DFT results

At the AM05 level, TaIr (P4/mmm) shows a volume of 15.5 Å³/atom. Measurements on TaIr (Pmma) find a volume of 15.47 Å³/atom (diffraction).
At the HSE06 level, rocksalt AlN shows a theoretical band gap Eg of 6.07 eV. When AlN (adamantine, P63mc) is measured, the band gap is 6.2 eV (300 K).
According to GGA-PBEsol, monoclinic Al2SSe2 (#8) has a transverse wave speed cT in a polycrystalline solid of 2.404 km/s and an elastic-constant Debye temperature TD of 277.5 K.
At the r²SCAN level, hexagonal SrNi2Ge (#194) shows a resistivity ρ at 300 K of 11.5 micro-ohm cm.